formula & symmetry & system & measured & theory & volume [Å³/atom] \\
\hline
ordered In0.5Al0.5Sb & P-4m2, No. 115 & - & - & PBE+SOC & 33 \\
Co3Ni4Cu & P2/m, No. 10 & - & - & SevenNet-0 (machine-learned potential) & 11 \\
Al2SiO5 & Cmcm, No. 63 & - & Al2SiO5 (P-1): volume 9.17 Å³/atom (298 K, diffraction) & PET-OMat-S (machine-learned potential) & 9 \\
ordered Sn0.25Si0.25Ge0.5 & P-4m2, No. 115 & - & - & RPBE & 27 \\
CdZn2P2 & P-42m & at 15 GPa & - & WC & 17 \\
RuNi2Cd & Fm-3m, No. 225 & - & - & vdW-DF & 14 \\
Fe7Co & Im-3m, No. 229 & -2.4% (001) biaxial strain & - & PET-OMat-S (machine-learned potential) & 11 \\
BaSr2Ti3O9 & P-3m1, No. 164 & +1% (0001) biaxial strain & - & SevenNet-0 (machine-learned potential) & 13 \\